{"formula": "tetragonal BaPbO3", "case": "+2% biaxial strain parallel to (100)", "xc": "optB88-vdW", "remark": "doubtful: the gap is so narrow that the bands may be crossed or inverted", "calculated smallest direct gap [eV]": 0.168}
{"formula": "hexagonal HfZr2RuN4", "sg": "P-6m2", "case": "fixed HfZr2TiN4 cell", "xc": "DFT (PBEsol)", "density of states within about 0.2 eV of the Fermi level [states/eV per atom]": 0.511}
{"formula": "tetragonal Pt5Ag4", "sg": "I4/mmm", "xc": "DFT (PBEsol)", "density of states within about 0.4 eV of the Fermi level [states/eV per atom]": 0.774, "highest zone-centre vibration of the computed cell [cm⁻¹]": 188.7}
{"formula": "n = 2 Ruddlesden–Popper Sr3Ti2O7", "xc": "rigid-ion Morse (force field)", "volume [Å³ per atom]": 13.1, "measured": "volume = 12.92 Å³/atom (diffraction)"}
{"formula": "Cu3Au-type Pt3Cd", "xc": "MS-B86bl", "volume [Å³ per atom]": 15.8}
{"formula": "tetragonal Mg2SiSe4", "sg": "I-42m", "xc": "DFT (r2SCAN)", "volume [Å³ per atom]": 27.1}
{"formula": "orthorhombic WMo2C3", "sg": "Amm2", "xc": "DFT (PBEsol)", "remark": "without LO-TO splitting", "top optical phonon [cm⁻¹]": 677}
{"formula": "rhombohedral CsLiS", "sg": "R-3m", "xc": "PET-OMAD-S (machine-learned potential)", "lowest optical phonon at the zone centre (negative if imaginary) [cm⁻¹]": 36.70}
{"formula": "LiSc2NbO6", "sg": "R3", "case": "+4.5% biaxial strain in the (0001) plane", "xc": "hybrid DFT (HSE06)", "volume [Å³ per atom]": 12.3}
{"formula": "TaW3Ni2", "sg": "Fmm2", "xc": "hybrid DFT (HSE06)", "energy of formation [eV per atom]": 0.11}
{"formula": "tetragonal SrAg2O2", "sg": "I4_1/amd", "xc": "DFT (r2SCAN)", "remark": "without LO-TO splitting", "top optical phonon [cm⁻¹]": 538}
{"formula": "CuIn2AsSe2", "sg": "I-4m2", "case": "-3% biaxial strain in the (001) plane", "xc": "DFT (r2SCAN)", "lowest optical phonon at the zone centre (negative if imaginary) [cm⁻¹]": 43.08}
{"formula": "trigonal SrLaAg2Sn2", "sg": "P-3m1", "case": "fixed SrLaAg2Ge2 cell", "xc": "vdW-DF-cx", "remark": "doubtful: it relaxed to a cell whose proportions differ from the given one's by over 8%", "calculated band gap [eV]": 0.00}
{"formula": "rhombohedral Cd3GeI8", "sg": "R-3m", "case": "+1% biaxial strain parallel to (0001), zero out-of-plane strain", "xc": "rVV10", "lowest optical phonon at the zone centre (negative if imaginary) [cm⁻¹]": 32.98}
{"formula": "Pb4Ge3Si3", "sg": "Imm2", "case": "on the lattice of Sn4Ge3Si3", "xc": "HISS", "density of states within about 0.2 eV of the Fermi level [states/eV per atom]": 0.090}
{"formula": "Ni2C", "sg": "I4/mcm", "case": "at 8 GPa", "xc": "DFT (r2SCAN)", "volume [Å³ per atom]": 8.4}
{"formula": "rhombohedral Sn2Bi2STe4", "sg": "R3m", "xc": "mBEEF", "calculated smallest direct gap [eV]": 0.476}
{"formula": "triclinic H2ScBr5", "sg": "P1", "xc": "HSE06+D3(BJ)", "calculated smallest direct gap [eV]": 4.245, "shear modulus (Hill average) [GPa]": 10.87, "Young's modulus (Hill average) [GPa]": 25.74, "Poisson's ratio (Hill average)": 0.184}
{"formula": "hexagonal V6CoSe2", "sg": "P-62m", "xc": "DFT (r2SCAN)", "volume [Å³ per atom]": 13.5}
{"formula": "rhombohedral HfTiCN", "sg": "R3m", "case": "under 7.5 GPa pressure", "xc": "DFT (r2SCAN)", "calculated band gap [eV]": 0.00}
{"formula": "tetragonal Zr2VAuN", "sg": "P4/mmm", "xc": "MACE-MPA-0 (machine-learned potential)", "lowest optical phonon at the zone centre (negative if imaginary) [cm⁻¹]": 73.52}
{"formula": "Ba2CaGaO", "sg": "P4/mmm", "xc": "AM05", "density of states within about 0.4 eV of the Fermi level [states/eV per atom]": 0.516}
{"formula": "rhombohedral ordered Cd0.25Zn0.75S", "sg": "R3m", "case": "under 6 GPa pressure", "xc": "DFT (r2SCAN)", "static permittivity": 8.0}
{"formula": "tetragonal V2FeW", "sg": "P4/mmm", "xc": "DFT (r2SCAN)", "density of states within about 0.4 eV of the Fermi level [states/eV per atom]": 0.725, "highest zone-centre vibration of the computed cell [cm⁻¹]": 337.5}